Simulation summary

Calculations on B2 ScPt with PBEsol yield a volume of 17 Å³/atom. As measured, it has a volume of 17.45 Å³/atom (diffraction).

Calculations on tetragonal CsO2 (#139) with PBE yield a volume of 25 Å³/atom. When it is measured, the volume is 24.55 Å³/atom (diffraction).

Calculations on Sr(N3)2 (#70) with PBE+D3 yield a volume of 15 Å³/atom.

Calculations on WOF4 (P-1) with r²SCAN+rVV10 yield a volume of 14 Å³/atom. Experiment gives WOF4 (C2/m) a volume of 14.86 Å³/atom (diffraction).

With r²SCAN0, we obtain for Zn2P2S6 (#12) a volume of 21 Å³/atom.

With SCAN, we obtain for Pd3Pb (Pm-3m) a volume of 17 Å³/atom. Measurements on it find a volume of 16.16 Å³/atom (diffraction).

Calculations on monazite CePO4 with HSE06+D3 yield a volume of 12 Å³/atom. In experiments on it, the volume is 12.37 Å³/atom (diffraction).

Calculations on Na2MoO4 (Fd-3m) with SCAN yield a volume of 13 Å³/atom. In the lab, it shows a volume of 13.50 Å³/atom (298 K, diffraction).